Calculated properties

Calculations on Pb2BiNbO6 (Pmm2) (at 6 GPa) with HSE06@PBE yield a calculated band gap of 1.88 eV.
With PBE0@PBE, we obtain for CdZn3Te4 (Cm) a calculated band gap of 2.57 eV.
With PBE, we obtain for cubic barium zirconate (under uniaxial strain of -0.5% in the [111] direction) a calculated band gap of 3.09 eV. In experiments on unstrained BaZrO3 (Pm-3m), the band gap is 4.97 eV (powder, 295 K, diffuse reflectance).
With rSCAN, we obtain for wurtzite InN (P63mc) (remark: doubtful: so small a gap may close between the k-points) a calculated band gap of 0.09 eV. Experiment gives it a band gap of 0.7 eV (photoluminescence).
Calculations on IrAl2 (P4/mmm) (under biaxial strain of +2% in the (001) plane) with PBE yield a calculated band gap of 0.00 eV.
Calculations on lanthanum yttrium oxide (P3m1) with HSEsol yield a calculated band gap of 5.53 eV.
Calculations on SnPS3 (C2/m) with r2SCAN+rVV10 yield a calculated band gap of 0.98 eV.
With PBEsol, we obtain for In2AlAsSb2 (P3m1) (at p = 4 GPa) a calculated band gap of 0.00 eV.
With HSEsol, we obtain for silver copper sulfide (Cmcm) a calculated band gap of 1.06 eV. As measured, AgCuS (room-temperature orthorhombic (beta), Cmc21) has a band gap of 1.25 eV (powder, 300 K, diffuse reflectance).
With HSE06, we obtain for Sc2GaAlO6 (P-6m2) (at p = 16 GPa) a calculated band gap of 5.75 eV.
With r²SCAN, we obtain for HfW4C5 (R-3m) (in the HfTa4C5 lattice) a calculated band gap of 0.00 eV.
With GFN1-xTB (tight binding), we obtain for titanium monosulfide (P-6m2) (under uniaxial strain of +1% in the [0001] direction) a calculated band gap of 0.00 eV.
With PBE0@PBE, we obtain for B1 lead telluride (under biaxial strain of -1% in the (001) plane) a calculated band gap of 1.52 eV. As measured, unstrained PbTe (rock salt, Fm-3m) has a band gap of 0.31 eV (300 K).
Calculations on Mg2CdZnTe4 (Pm) (Pm site ordering, fraction of unlike pairs = 62%) with r2SCAN+D3(BJ)-ATM yield a calculated band gap of 1.94 eV.
With MS2, we obtain for orthorhombic magnesium silicon nitride (Pna2_1) (under uniaxial strain of +2% in the [100] direction) a calculated band gap of 4.18 eV. As measured, unstrained MgSiN2 (Pna21) has a band gap of 5.6 eV (X-ray emission and absorption).
Calculations on In2B3N5 (Fmm2) (at 1.5 GPa) with HSE06@PBE yield a calculated band gap of 2.83 eV.